Simulation summary

Within r²SCAN, Sn5C [Fmmm, #69] is found to have a volume of 30.3 Å³ per atom.
Within SCAN0, InGa5P2Sb4 [P3m1, #156] (at 4 gigapascals) (remark: doubtful) is found to have a computed direct band gap of 0.471 eV.
Ba2ZnO3 [P-3m1, #164] was studied in rMS-RPBEl, where its volume equals 17.2 Å³ per atom. In experiments on Ba2ZnO3 (C2/c), the volume is 17.36 Å³/atom (diffraction).
Within PET-OMat-S (machine-learned potential), Zr4Fe7Ge6 [Im-3m, #229] ((001)-plane biaxial strain: +1.5%) is found to have a strain energy Es of 4.722 meV atom⁻¹ and an average in-plane stress (tensile positive) of 3.382 GPa.
C7H5F2NO [P21, #4] (at 4 gigapascals) was studied in HSE06+D3(BJ), where its computed E_gap equals 4.41 eV.
SrCu [I4/mmm, #139] was studied in LAK (remark: doubtful: it includes the strain energy of another functional's geometry), where its energy per atom referenced to the P63/mmc structure equals 85.61 meV atom⁻¹.
TiPdGe [P-6m2, #187] was studied in PBEsol, where its single-crystal elastic constant C33 equals 224.8 GPa, its single-crystal elastic constant C44 equals 60.56 GPa, its νH equals 0.324, its longitudinal wave speed cL in a polycrystal equals 5.492 km/s, its polycrystalline transverse sound velocity equals 2.802 km/s and its elastic Debye temperature θD equals 378.6 K.
Within LDA, C6H12N2S4 [P-1, #2] (at 2 gigapascals) (remark: doubtful: the gap is so narrow that the bands may be inverted) is found to have a hole effective mass mh* harmonically averaged over directions of 1.705 m_0.
N [C2/c, #15] (at 2 gigapascals) was studied in rev-vdW-DF2, where its volume equals 16.0 Å³ per atom.
Within MACE-MPA-0 (machine-learned potential), Sc4PdNi3 [R-3m, #166] is found to have a volume of 16.5 Å³ per atom.
Ru5NiAl6 [Cmmm] was studied in rev-vdW-DF2, where its average DOS within approximately ±0.4 eV of the Fermi level equals 0.613 states/eV per atom.
In4Al2Sb3As3 [P-4m2, #115] (using the In4Ga2Sb3As3 cell parameters) was studied in PBEsol, where its single-crystal elastic constant C44 equals 32.58 GPa, its νH equals 0.294, its longitudinal wave speed cL in a polycrystal equals 4.084 km/s, its polycrystalline transverse sound velocity equals 2.205 km/s and its elastic Debye temperature θD equals 237.4 K.
Within PBEsol, MnFe2PdNi2 [P4mm, #99] is found to have a volume of 11.9 Å³ per atom.
ScVSb [I4/mmm] was studied in PBEsol, where its ΔHf equals -0.55 eV atom⁻¹.
Mg4Sc6HfZr [I4/mmm] (+2% biaxial strain in the (001) plane) was studied in PBEsol, where its average DOS within approximately ±0.4 eV of the Fermi level equals 1.135 states/eV per atom, its strain energy Es equals 3.597 meV atom⁻¹ and its average in-plane stress (tensile positive) equals 1.291 GPa.
ZnSnSe [P3m1, #156] was studied in LDA, where its computed E_gap equals 0.00 eV.
CoPt2Ni3GeSi5 [Pmm2, #25] was studied in MACE-MPA-0 (machine-learned potential), where its bulk modulus B equals 176 GPa.
An ultrathin sheet of Sb2SeS2 (biaxial in-plane strain ε = +1.5%) was studied in r²SCAN, where its CBM depth below vacuum equals 4.35 eV.
CoNi5Si3 [Amm2, #38] was studied in PBEsol, where its volume equals 10.6 Å³ per atom.
F [R-3m, #166] (at 6 gigapascals) was studied in r2SCAN+D3(BJ) (remark: doubtful: two programs disagree under rVV10), where its electron effective mass m* equals 1.20 m_0.
Within PET-MAD-S 1.6 (machine-learned potential), Rb2Ge2PAs [P3m1, #156] is found to have a bulk modulus B of 36 GPa.
Within GW (G0W0@r2SCAN), an ultrathin sheet of GeSc2Se4 is found to have a computed direct band gap of 2.055 eV.
Within PET-OMAD-S (machine-learned potential), HgCd4Se5 [I-4, #82] is found to have a volume of 28.3 Å³ per atom.
PbSnS2 [Amm2, #38] ((001)-plane biaxial strain: +0.5%) was studied in LDA (remark: doubtful), where its hole effective mass mh* harmonically averaged over directions equals 0.156 m_0.
Mg2SnTe4 [I-42m, #121] was studied in revTPSS, where its ΔHf equals -0.55 eV atom⁻¹.
Within HSE06, InSnCrF6 [P3, #143] is found to have a computed E_gap of 3.53 eV.
Within PBEsol+DMFT, Pt2PdFe3 [P3m1] is found to have a computed E_gap of 0.00 eV.
Within r2SCAN+D3(BJ), La2Si2O7 [P21] is found to have an electron effective mass m* of 1.31 m_0.
SnVMoS6 [P3m1] (at 4 GPa) was studied in rev-vdW-DF2, where its net spin moment equals 0.10 μB/atom.
NaAlSe2 [P-3m1, #164] was studied in PBEsol, where its elastic Debye temperature θD equals 328.5 K.
In2Zr2Se3S3 [Pm, #6] was studied in r²SCAN, where its a-axis lattice constant equals 6.629 Å, its unit cell dimension b equals 6.420 Å, its unit-cell edge length c equals 6.670 Å, its density equals 5.017 g/cm³, its average nearest-neighbor distance ⟨dNN⟩ equals 2.667 Å and its ∠(a, c) of the conventional cell equals 119.7 °.
Within r²SCAN, Ti2MnIr2CoAl2 [P-4m2, #115] (remark: doubtful) is found to have an average DOS within approximately ±0.2 eV of the Fermi level of 0.363 states/eV per atom and a maximum spin magnetic moment on a single atom of 1.504 μ_B.